Calculated properties

| crystal | symmetry | system | theory | remark | result | lab value |
|---|---|---|---|---|---|---|
| As2Ir2Zr | I4/mmm | - | MACE-MPA-0 (machine-learned potential) | doubtful: it relaxed to a cell whose proportions differ from the given one's by over 8% | elastic tensor component C11 161.6 GPa; elastic tensor component C12 134.7 GPa; elastic tensor component C13 153.7 GPa; elastic tensor component C33 287.3 GPa; elastic tensor component C44 -62.48 GPa | - |
| WMoPt2 | Cmmm | - | GGA-PBEsol | - | formation enthalpy -0.26 eV atom⁻¹ | - |
| Ag2Si | R-3m | with the lattice vectors of Li2Si | AM05 | - | calculated energy gap 0.00 eV | - |
| AlInPSb | Pmm2 | - | GGA-PBEsol | - | cell volume per atom 26.8 Å³ per atom | - |
| Hf2N4VZr | Pmmm | - | TM | doubtful: it includes the strain energy of another functional's geometry | formation enthalpy -1.64 eV atom⁻¹ | - |
| CuPdScY | F-43m | - | optB88-vdW | - | calculated energy gap 0.00 eV | - |
| AlB2GaInN5 | Cm | -2.4% biaxial strain parallel to (001) | r²SCAN | - | a-axis lattice constant 15.11 Å; cell length b 2.877 Å; unit cell dimension c 4.370 Å; theoretical density 5.508 g/cc; mean nearest-neighbour (NN) spacing 1.695 Å; shortest bond length from Al to its first coordination sphere 1.862 Å | - |
| InP | P4/nmm | - | rVV10 | without LO-TO splitting | maximum zone-center phonon frequency (no LO-TO splitting) 238 cm^-1 | InP (zinc blende (B3), F-43m): highest zone-centre phonon 306.9 cm⁻¹ (confocal micro-Raman) |
| Gd3InO | P-4m2 | - | GGA-PBEsol | - | theoretical density 9.192 g/cc; mean nearest-neighbour (NN) spacing 2.584 Å; a-axis lattice constant 4.775 Å; unit cell dimension c 4.774 Å; average distance from the In site to its 12 nearest neighbors 3.376 Å | - |
| SrCa2As2 | P-3m1 | - | HSE | - | CBM effective mass 0.64 mₑ | - |
| H6LiLuRu | F-43m | - | HLE16 | doubtful | orientationally averaged effective hole mass (harmonic average) 7.975 mₑ | - |
| C2Nb2Ta | Immm | with the lattice vectors of ZrNb2C2 | HISS+SOC | - | calculated energy gap 0.00 eV | - |
| Ag2PbS3 | Cmc21 | with the lattice vectors of Ag2GeS3 | HSE | - | calculated energy gap 0.00 eV | - |
| CuHfSc | I4mm | - | r²SCAN | - | density of states within about 0.2 eV of the Fermi energy 1.330 states/eV per atom; average electron speed at the Fermi level 2.284 10⁵ m/s; direction-averaged Drude plasma frequency 3.527 eV; basal-plane Drude plasma energy ħω_p 3.932 eV; ω_p ∥ c 2.529 eV; ρ × λ (directional average) 10.25 10⁻¹⁶ Ω m² | - |
| Ca3Hf2O9Pb | P-3m1 | - | SevenNet-l3i5 (machine-learned potential) | - | frequency of the lowest Γ-point optical mode (negative values denote imaginary frequencies) -194.6 cm^-1 | - |
| AlNbO4 | F-43m | - | MACE-MPA-0 (machine-learned potential) | - | frequency of the lowest Γ-point optical mode (negative values denote imaginary frequencies) 48.88 cm^-1 | - |